Simulation summary

| Compound | Space group | Case | Functional | Remark | Result | experimental value |
|---|---|---|---|---|---|---|
| NaInTe2 | P-3m1 | - | PBE0 | - | calculated lowest direct band-gap energy E_dir 2.093 eV | - |
| Cs₃BO₃ | P6₃/m, #176 | - | DFT (PBEsol) | - | calculated lowest direct band-gap energy E_dir 1.135 eV | - |
| PbZr₂GeS₆Se₂ | Cm, #8 | +1% biaxial (100) strain at constant perpendicular cell length | HSE06+D3(BJ) | - | calculated lowest direct band-gap energy E_dir 1.381 eV | - |
| delafossite AgInO2 | R-3m | +1.6% biaxial strain in the (11-20) plane | hybrid DFT (HSE06) | - | calculated lowest direct band-gap energy E_dir 2.405 eV | unstrained AgInO2 (3-layer polytype, R-3m): smallest direct gap 3.0 eV (powder, diffuse reflectance) |
| InB₃N₄ | Cm, #8 | (001) plane strained biaxially by -1% | hybrid DFT (HSE06) | - | calculated lowest direct band-gap energy E_dir 1.714 eV | - |
| rock-salt SnTe | - | uniaxial strain ∥ [110]: +2% | BEEF-vdW | doubtful: the gap is so narrow that the bands may be crossed or inverted | calculated lowest direct band-gap energy E_dir 0.239 eV | unstrained SnTe (Fm-3m): band gap 0.2 eV |
| Hf3SnO8 | P-43m | - | DFT (r2SCAN) | - | calculated lowest direct band-gap energy E_dir 4.749 eV | - |
| HfMgO₃ | R-3, #148 | - | r²SCANh | - | calculated lowest direct band-gap energy E_dir 6.544 eV | - |
| Mg2Cd3S4Se | R3m | -1.5% biaxial strain in the (10-10) plane | hybrid DFT (HSE06) | - | calculated lowest direct band-gap energy E_dir 2.111 eV; total energy per atom referenced to zero strain 2.965 meV atom⁻¹; mean in-plane stress σ_∥ (positive = tensile) -1.260 GPa | - |
| Al₂GaSb₃ | P3m1, #156 | external pressure of 6 GPa | hybrid DFT (HSE06) | - | calculated lowest direct band-gap energy E_dir 1.614 eV | - |
| AgTaCl6 | R-3 | - | RS-DDH+SOC | - | calculated lowest direct band-gap energy E_dir 4.071 eV | - |
| AlCa₂GeP | P2₁/m, #11 | - | hybrid DFT (HSE06) | - | calculated lowest direct band-gap energy E_dir 0.442 eV; hole effective mass (harmonic mean over directions) 0.230 m0 | - |
| alpha-MgSO₄ | - | - | MVS | - | calculated lowest direct band-gap energy E_dir 7.184 eV | - |
| SnSi5C6 | P3m1 | - | ωB97X | - | calculated lowest direct band-gap energy E_dir 8.456 eV | - |
| Cd7S3SeTe3 | R3m | - | r²SCAN0+SOC | - | calculated lowest direct band-gap energy E_dir 1.273 eV | - |
| Mg6ZnO7 | R-3m | - | DFT (PBEsol) | - | calculated lowest direct band-gap energy E_dir 3.470 eV | - |